Calculated properties

PtCu3 (Pm-3m), at 4.5 GPa
functional: GGA-PBEsol
remark: without LO-TO splitting
highest-frequency Γ mode without LO–TO splitting: 253 1/cm

ε-cobalt monosilicide
functional: GGA-PBEsol
remark: without LO-TO splitting
highest-frequency Γ mode without LO–TO splitting: 441 1/cm
measured: highest zone-centre phonon = 423.4 cm⁻¹ (B20 cubic, single crystal, 40 K, inelastic neutron scattering)

InAl2P2As (I-4m2)
functional: PET-OMAD-S (machine-learned potential)
remark: without LO-TO splitting
highest-frequency Γ mode without LO–TO splitting: 413 1/cm

RhAg3 (#187)
functional: PET-OMat-S (machine-learned potential)
remark: without LO-TO splitting
highest-frequency Γ mode without LO–TO splitting: 189 1/cm

AuCuPd2 (#156)
functional: r²SCAN
remark: without LO-TO splitting
highest-frequency Γ mode without LO–TO splitting: 231 1/cm

hexagonal Na3P (P63/mmc), -2% biaxial strain in the (0001) plane
functional: r²SCAN
remark: without LO-TO splitting
highest-frequency Γ mode without LO–TO splitting: 262 1/cm

Mo2Ta (#139)
functional: GGA-PBEsol
remark: without LO-TO splitting
highest-frequency Γ mode without LO–TO splitting: 276 1/cm

beta-brass (ZnCu)
functional: MACE-MPA-0 (machine-learned potential)
remark: without LO-TO splitting
highest-frequency Γ mode without LO–TO splitting: 188 1/cm

merenskyite (palladium ditelluride), +1.2% biaxial strain in the (0001) plane
functional: PET-MAD-S 1.6 (machine-learned potential)
remark: without LO-TO splitting
highest-frequency Γ mode without LO–TO splitting: 173 1/cm

ceria (cerium(IV) oxide) (#225), -0.75% biaxial strain in the (001) plane
functional: GGA-PBEsol
remark: without LO-TO splitting
highest-frequency Γ mode without LO–TO splitting: 448 1/cm
measured: unstrained CeO2 (fluorite, Fm-3m): highest zone-centre phonon = 465 cm⁻¹

RuCuNi (#156)
functional: PET-OMat-S (machine-learned potential)
remark: without LO-TO splitting
highest-frequency Γ mode without LO–TO splitting: 260 1/cm

ordered Mg0.5Hg0.5S (#115)
functional: PET-OMat-S (machine-learned potential)
remark: without LO-TO splitting
highest-frequency Γ mode without LO–TO splitting: 332 1/cm

CsCl-type RuSi (Pm-3m), +1.5% uniaxial strain along [110]
functional: GGA-PBE
remark: without LO-TO splitting
highest-frequency Γ mode without LO–TO splitting: 247 1/cm

Zr2HfN3 (P-3m1)
functional: GGA-PBEsol
remark: without LO-TO splitting
highest-frequency Γ mode without LO–TO splitting: 528 1/cm

rock-salt PbSe (Fm-3m)
functional: PET-MAD-S 1.6 (machine-learned potential)
remark: without LO-TO splitting
highest-frequency Γ mode without LO–TO splitting: 47 1/cm
measured: zone-centre TO phonon = 44 cm⁻¹ (NaCl type, 77 K)

MgCu2-type V2Zr
functional: GGA-PBEsol
remark: without LO-TO splitting
highest-frequency Γ mode without LO–TO splitting: 259 1/cm

hcp rhenium, at 8 GPa
functional: GGA-PBE
remark: without LO-TO splitting
highest-frequency Γ mode without LO–TO splitting: 116 1/cm

wurtzite ZnS (P63mc), +1% uniaxial strain along [0001]
functional: Stillinger-Weber (force field)
remark: without LO-TO splitting
highest-frequency Γ mode without LO–TO splitting: 473 1/cm
measured: unstrained ZnS (F-43m): highest zone-centre phonon = 276.9 cm⁻¹ (inelastic neutron scattering at room temperature)

B2 BePd (Pm-3m)
functional: GGA-PBEsol
remark: without LO-TO splitting
highest-frequency Γ mode without LO–TO splitting: 382 1/cm

RuCoSi2 (P4/mmm)
functional: PET-OMAD-S (machine-learned potential)
remark: without LO-TO splitting
highest-frequency Γ mode without LO–TO splitting: 472 1/cm

NbSiC2 (P-4m2)
functional: PET-OMAD-S (machine-learned potential)
remark: without LO-TO splitting
highest-frequency Γ mode without LO–TO splitting: 763 1/cm

CuBa2O2Cl (#166), +1.5% uniaxial strain along [0001]
functional: PET-MAD-S 1.6 (machine-learned potential)
remark: without LO-TO splitting
highest-frequency Γ mode without LO–TO splitting: 647 1/cm

B2 GaNi (#221)
functional: GGA-PBEsol
remark: without LO-TO splitting
highest-frequency Γ mode without LO–TO splitting: 214 1/cm

chalcopyrite NaPN2 (#122), +1.5% biaxial strain in the (001) plane
functional: GGA-PBEsol
remark: without LO-TO splitting
highest-frequency Γ mode without LO–TO splitting: 1072 1/cm

tetragonal LaC2 (I4/mmm), at 8 GPa
functional: PET-OMat-S (machine-learned potential)
remark: without LO-TO splitting
highest-frequency Γ mode without LO–TO splitting: 1670 1/cm

Li3Sb (Fm-3m), +1.6% biaxial strain in the (001) plane
functional: GGA-PBEsol
remark: without LO-TO splitting
highest-frequency Γ mode without LO–TO splitting: 342 1/cm

Al2AgTi (#123)
functional: GGA-PBE
remark: without LO-TO splitting
highest-frequency Γ mode without LO–TO splitting: 322 1/cm

InYN2 (#156)
functional: GGA-PBEsol
remark: without LO-TO splitting
highest-frequency Γ mode without LO–TO splitting: 523 1/cm

GaIn2AsSb2 (#119)
functional: PET-OMat-S (machine-learned potential)
remark: without LO-TO splitting
highest-frequency Γ mode without LO–TO splitting: 200 1/cm

Si2N2O (Cmc21), +3% uniaxial strain along [010]
functional: GGA-PBEsol
remark: without LO-TO splitting
highest-frequency Γ mode without LO–TO splitting: 1066 1/cm

ordered InP0.5As0.5 (#122)
functional: LDA
remark: without LO-TO splitting
highest-frequency Γ mode without LO–TO splitting: 324 1/cm

antiperovskite Na3OCl, +0.5% biaxial strain in the (001) plane
functional: GGA-PBEsol
remark: without LO-TO splitting
highest-frequency Γ mode without LO–TO splitting: 415 1/cm